Simulation summary

Measurements on Sr3Sb4S9 (Pna21) find a volume of 25.43 Å³/atom (diffraction). r2SCAN+rVV10 gives Sr₃Sb₄S₉ [Pna2₁] a volume of 25 Å³/atom. r²SCAN predicts that V₂MnNiIr₂Al₂ [P4̄m2] has a sizes of spin moments (with spin-orbit coupling, V) of 1.11 μB, a sizes of spin moments (with spin-orbit coupling, Mn) of 2.85 μB, a sizes of spin moments (with spin-orbit coupling, Ni) of 0.62 μB and a net spin moment (with spin-orbit coupling) of 0.07 μB per formula unit. r²SCAN predicts that Ca₂InRh₃O₈ [R3m] has a gap slope with pressure of 12.8 meV/GPa, a calculated gap slope with log volume of -1.98 eV, a calculated least direct gap slope with log volume of -1.98 eV and a hydrostatic bulk modulus of 155 GPa. r²SCAN predicts that RuIr₂Sn₇ [Fmm2] has a states at Fermi level with spin-orbit coupling of 0.26 per eV per atom.